First-principles data

1. RbK2CrF7 (P4/mbm): PBE+U cell length a 8.119 Å, c-axis length 5.721 Å
2. MoGeSi (P4/mmm, tetragonal), +1.5% (001) biaxial strain: DFT (PBEsol) cell length a 3.291 Å, c-axis length 7.953 Å, volumetric mass density 7.584 g/cc, ⟨d<sub>NN</sub>⟩ 2.619 Å, min. Si–1NN distance 2.544 Å, longest Si bond length in the first coordination shell 2.705 Å
3. ZrHfSr<sub>2</sub>O<sub>6</sub> (I4/m, tetragonal): DFT (PBE) cell length a 5.799 Å, c-axis length 8.373 Å, volumetric mass density 6.380 g/cc, ⟨d<sub>NN</sub>⟩ 2.200 Å
4. low cristobalite (silicon dioxide), at a pressure of 12 GPa: DFT (PBEsol) cell length a 4.548 Å, c-axis length 6.033 Å, volumetric mass density 3.198 g/cc, ⟨d<sub>NN</sub>⟩ 1.613 Å, min. O–1NN distance 1.613 Å, longest O bond length in the first coordination shell 1.620 Å [experiment: SiO2 (cristobalite, P41212) at ambient pressure: density = 2.26 g/cm³ (X-ray density, phase in fly ash sintered at 1200 C, X-ray diffraction); SiO2 (low cristobalite, P43212) at ambient pressure: a = 4.97, c = 6.93 Å]
5. 2H-CuAlO2 (P63/mmc): DFT (PBE) cell length a 2.882 Å, c-axis length 11.41 Å, volumetric mass density 4.957 g/cc, ⟨d<sub>NN</sub>⟩ 1.895 Å [experiment: a = 2.858, c = 11.293 Å (diffraction); CuAlO2 (rhombohedral, R-3m): density = 5.104 g/cm³ (X-ray)]
6. Cu<sub>3</sub>CdO<sub>4</sub> (Pm, monoclinic), at a pressure of 5 GPa: DFT (PBEsol) cell length a 5.122 Å, b lattice parameter 3.295 Å, c-axis length 5.448 Å, volumetric mass density 6.706 g/cc, ⟨d<sub>NN</sub>⟩ 1.918 Å, min. O–1NN distance 1.842 Å
7. Cu<sub>2</sub>CdMgO<sub>4</sub> (P4mm, tetragonal), at a pressure of 7.5 GPa: r²SCAN+rVV10 cell length a 3.829 Å, c-axis length 6.030 Å, volumetric mass density 6.157 g/cc, ⟨d<sub>NN</sub>⟩ 1.967 Å, min. Mg–1NN distance 1.920 Å, longest Mg bond length in the first coordination shell 1.920 Å
8. La4ZrSi2O12 (R-3), -2.4% biaxial strain in the (0001) plane: DFT (r2SCAN) cell length a 5.289 Å, c-axis length 27.00 Å, volumetric mass density 6.814 g/cc, ⟨d<sub>NN</sub>⟩ 1.943 Å, min. Si–1NN distance 1.739 Å, longest Si bond length in the first coordination shell 1.843 Å